Simulation summary

alpha-mercury(II) sulfide, at 1.5 gigapascals by r2SCAN+D3(BJ) -> volume 23 Å³ per atom [observed: HgS (P3221) at ambient pressure: volume = 23.55 Å³/atom (diffraction)]